First-principles data

Sn2Cs2Cl3Br3 [P-4m2]; DFT (PBEsol); direction-averaged hole mass mh (harmonic mean) 0.039 m_0
SnGeS3Se [Ima2], biaxial ε∥ = +3%, (001) plane; DFT (PBEsol); E_strain 10.62 meV/atom; mean in-plane stress σ∥ (positive = tensile) 2.519 GPa
Zn7S4Se3 [R3m], ordered, space group R3m, 14% unlike pairs; mBJ; calculated lowest direct bandgap 2.879 eV
Sc3Al2InN6 (scandium aluminum indium nitride) [P-1], ordered, space group P-1, 36% unlike pairs; LAK (remark: doubtful: it includes the strain energy of another functional's geometry); E − E(Cm ordering) -8.299 meV/atom
cubic KBH4 [F-43m], uniaxial strain ε = +2% along [110]; WC; direction-averaged hole mass mh (harmonic mean) 1.438 m_0; E_strain 0.152 meV/atom; uniaxial stress (+ tensile, − compressive) 0.434 GPa
intermetallic TiTaCo2Al8 [Imm2], biaxial ε∥ = +3%, (001) plane; DFT (PBEsol); DOS within ~0.4 eV of EF 0.719 states/eV per atom; electron spin polarization in an energy window around EF 0.51 %; largest atomic spin magnetic moment 0.108 μB; E_strain 17.18 meV/atom; mean in-plane stress σ∥ (positive = tensile) 6.102 GPa
rock-salt CaS [Fm-3m], biaxial ε∥ = -1.2%, (111) plane; GW (G₀W₀@PBE); calculated lowest direct bandgap 4.971 eV [measured: unstrained CaS (Fm-3m): smallest direct gap 5.34 eV]
W2MoS6 (tungsten molybdenum sulfide), 2D sheet, under an in-plane biaxial strain of -0.5%; DFT (PBE) (remark: doubtful); direction-averaged hole mass mh (harmonic mean) 0.466 m_0
In3Na5O4 [Pmm2], +0.5% uniaxial strain along [010]; revPBE; E_strain 0.051 meV/atom; uniaxial stress (+ tensile, − compressive) 0.164 GPa
HfGeTi2O8 [Pmm2]; DFT-LDA; CBM effective mass 0.57 m_0
PtSnS4 (platinum tin sulfide), 2D sheet; DFT (PBEsol); ionization energy 6.13 eV
TiMoN2 (titanium molybdenum nitride) [P4/mmm]; revTPSS; DOS within ~0.2 eV of EF 0.594 states/eV per atom; ⟨vF⟩ 5.355 10⁵ m/s
ZrHf4N5 (zirconium hafnium nitride) [I4/mmm]; r2SCAN meta-GGA (remark: doubtful: it includes the strain energy of another functional's geometry); ΔHf -1.98 eV atom⁻¹
SrSc2TiO6 [P4/mmm]; HSE06 hybrid DFT (remark: doubtful: the step to a band edge, which was taken from another method's bands, may not hold here); calculated lowest direct bandgap 1.145 eV
InGa3AlN5 (indium gallium aluminum nitride) [Imm2]; DFT (PBE); calculated density 5.672 g/cm3; mean nearest-neighbour (NN) spacing 1.978 Å; unit cell dimension a 3.260 Å; lattice parameter b 3.261 Å; unit cell dimension c 23.19 Å; mean distance d_avg of the 4 nearest atoms from the N site 2.003 Å
ZrS2 (zirconium sulfide) [P-3m1], -1.5% equibiaxial strain in (0001), other strain components zero; DFT-LDA; CBM effective mass 0.45 m_0